Task: estimate the DFT-PBEsol result for ordered Ta1.5Nb0.5O5 (Amm2) (-1.2% isotropic strain within the (001) plane).
Answer: volume 17 Å³ per atom

Task: estimate the DFT-PBE result for Ti2ZrGeO8 (P2) ([010] axis strained by +3%, remaining dimensions unchanged).
Answer: mean distance to the nearest neighbour 1.962 Å, shortest distance from Zr to its first shell of neighbours 2.075 Å and longest distance from Zr to its first shell of neighbours 2.131 Å

Q: What does DFT-PBEsol give for Bi3Sn2Ag3Au7 (P3m1) (at 3 gigapascals)?
A: The density of states within about 0.4 eV of the Fermi level is 0.348 states/eV per atom.

Q: What does PET-MAD-S 1.6 (machine-learned potential) give for Pb2MgSe2Te (P-3m1) (+2.4% uniaxial strain along [0001])?
A: The volume is 28 Å³ per atom.

Q: What does GW (G0W0@PBE) give for Pb2SnTiO6 (P4mm) (started as Cm)?
A: The theoretical band gap is 3.7 eV.

When unstrained Ir2LaSi2 (I4/mmm) is measured, the volume is 17.18 Å³/atom (diffraction).
Q: What does PET-MAD-S 1.6 (machine-learned potential) give for CaBe2Ge2-type Ir2LaSi2 (ε_[001] = -1%, uniaxial)?
A: The volume is 18 Å³ per atom.

Experiment gives LiNbO3 (R3c) a smallest direct gap of 4.12 eV (optical absorption).
Task: estimate the GW (G0W0@LDA) result for LiNbO3 (Amm2).
Answer: theoretical smallest direct gap 5.095 eV

Q: What does DFT-PBEsol give for rhombohedral NbKO3?
A: The energy relative to the Amm2 structure is -0.24 meV/atom.

Q: What does AM05 give for Sn3Zr2O10 (Cmmm)?
A: The mean electron mass is 0.39 electron masses.

Task: estimate the DFT (LDA) result for NbTa2HfC4 (Cmmm) (ε_[100] = +1.5%, uniaxial).
Answer: density of states within about 0.2 eV of the Fermi level 0.314 states/eV per atom

Q: What does PBE+U give for ReCoCd2O6 (P2_1/c)?
A: The energy of formation is -1.6 eV per atom.

Task: estimate the optB88-vdW result for Ni3PdGe4 (Pm).
Answer: density of states within about 0.2 eV of the Fermi level 0.347 states/eV per atom

Q: What does DFT-PBEsol give for BiNaS2 (I4_1/amd)?
A: The mean electron mass is 0.14 electron masses.

Q: What does DFT-PBEsol give for AlInCO (P3m1) (+1.2% isotropic strain within the (0001) plane)?
A: The energy relative to the unstrained cell is 2.657 meV/atom and the mean in-plane stress, positive in tension is 2.686 GPa.

Q: What does DFT-r2SCAN give for ThS2 (Pnma) (on the lattice of ThSe2)?
A: The mean distance to the nearest neighbour is 2.873 Å and the mean distance from the S site to its first shell of neighbours is 3.418 Å.

Q: What does PET-OMat-S (machine-learned potential) give for CaMo6S8 (R-3) ([0001] axis strained by +1.6%, remaining dimensions unchanged)?
A: The energy relative to the unstrained cell is 2.622 meV/atom and the uniaxial stress, positive in tension is 2.698 GPa.